First-principles data

rhombohedral GaSiS in R-3m, rhombohedral by PBEsol on HSE06 bands + spin-orbit coupling => 300 K electron mobility averaged over x, y and z 750.6 cm² V⁻¹ s⁻¹, mobility of electrons within the basal plane at T = 300 K 725.0 cm² V⁻¹ s⁻¹, electron mobility μe in the c direction at 300 K 802.0 cm² V⁻¹ s⁻¹, directionally averaged hole mobility at 300 K 94.81 cm² V⁻¹ s⁻¹, basal-plane μp at 300 K 58.71 cm² V⁻¹ s⁻¹, μh along c at 300 K 167.0 cm² V⁻¹ s⁻¹
SnGeSi4 in I-4m2, -0.75% biaxial strain in the (001) plane by PBEsol on HSE06 bands + spin-orbit coupling (remark: doubtful) => 300 K electron mobility averaged over x, y and z 886.9 cm² V⁻¹ s⁻¹, average in-plane electron mobility at 300 K (strain plane) 829.5 cm² V⁻¹ s⁻¹, electron mobility μ⊥ (perpendicular to the strained plane, T = 300 K) 1001 cm² V⁻¹ s⁻¹, directionally averaged hole mobility at 300 K 5998 cm² V⁻¹ s⁻¹, average hole mobility in the strained plane at 300 K 6316 cm² V⁻¹ s⁻¹, component of the hole mobility tensor normal to the strained plane at 300 K 5362 cm² V⁻¹ s⁻¹
cubic ZnLiP in F-43m, cubic, (111) in-plane biaxial strain of -1% by PBEsol on HSE06 bands + spin-orbit coupling => 300 K electron mobility averaged over x, y and z 253.7 cm² V⁻¹ s⁻¹, average in-plane electron mobility at 300 K (strain plane) 254.2 cm² V⁻¹ s⁻¹, electron mobility μ⊥ (perpendicular to the strained plane, T = 300 K) 252.7 cm² V⁻¹ s⁻¹, directionally averaged hole mobility at 300 K 161.3 cm² V⁻¹ s⁻¹, average hole mobility in the strained plane at 300 K 198.2 cm² V⁻¹ s⁻¹, component of the hole mobility tensor normal to the strained plane at 300 K 87.40 cm² V⁻¹ s⁻¹; vs lab value: ZnLiP (F-43m): electron mobility = 25 cm²/(V s) (1e+16 carriers per cm³, 295 K, Hall mobility, Hall effect); unstrained ZnLiP (F-43m): hole mobility = 25 cm²/(V s) (295 K, Hall mobility, van der Pauw Hall effect)
rhombohedral WSSe in R3m, rhombohedral by PBEsol on HSE06 bands + spin-orbit coupling => 300 K electron mobility averaged over x, y and z 627.2 cm² V⁻¹ s⁻¹, mobility of electrons within the basal plane at T = 300 K 606.5 cm² V⁻¹ s⁻¹, electron mobility μe in the c direction at 300 K 668.7 cm² V⁻¹ s⁻¹, average in-plane electron mobility at 300 K (strain plane) 606.5 cm² V⁻¹ s⁻¹, electron mobility μ⊥ (perpendicular to the strained plane, T = 300 K) 668.7 cm² V⁻¹ s⁻¹, directionally averaged hole mobility at 300 K 390.5 cm² V⁻¹ s⁻¹
alpha-GaN, uniaxial strain ∥ [1-100]: +1.2% by PBEsol on HSE06 bands + spin-orbit coupling => 300 K electron mobility averaged over x, y and z 1793 cm² V⁻¹ s⁻¹, electron mobility parallel to the applied stress at 300 K 1857 cm² V⁻¹ s⁻¹, average μe perpendicular to the stress direction at T = 300 K 1760 cm² V⁻¹ s⁻¹, directionally averaged hole mobility at 300 K 87.77 cm² V⁻¹ s⁻¹, 300 K mobility of holes in the loading direction 48.98 cm² V⁻¹ s⁻¹, 300 K mobility of holes averaged over directions perpendicular to the stress 107.2 cm² V⁻¹ s⁻¹; vs lab value: unstrained GaN (wurtzite, P63mc): electron mobility = 1200 cm²/(V s), hole mobility = 30 cm²/(V s)
rhombohedral ordered In₀.₅Al₀.₅N in R3m, rhombohedral, (10-10) in-plane biaxial strain of +1.5% by PBEsol on HSE06 bands + spin-orbit coupling => 300 K electron mobility averaged over x, y and z 1376 cm² V⁻¹ s⁻¹, average in-plane electron mobility at 300 K (strain plane) 1450 cm² V⁻¹ s⁻¹, electron mobility μ⊥ (perpendicular to the strained plane, T = 300 K) 1228 cm² V⁻¹ s⁻¹, directionally averaged hole mobility at 300 K 71.56 cm² V⁻¹ s⁻¹, average hole mobility in the strained plane at 300 K 28.47 cm² V⁻¹ s⁻¹, component of the hole mobility tensor normal to the strained plane at 300 K 157.7 cm² V⁻¹ s⁻¹
cubic RhHfLiGe in F-43m, cubic by PBEsol on HSE06 bands + spin-orbit coupling => 300 K electron mobility averaged over x, y and z 43.15 cm² V⁻¹ s⁻¹, directionally averaged hole mobility at 300 K 87.65 cm² V⁻¹ s⁻¹
wurtzite ZnO in P63mc, +3.6% shear strain between [1-100] and [11-20] by PBEsol on HSE06 bands + spin-orbit coupling => 300 K electron mobility averaged over x, y and z 340.2 cm² V⁻¹ s⁻¹; vs lab value: unstrained ZnO (adamantine, P63mc): electron mobility = 200 cm²/(V s) (300 K, Hall mobility)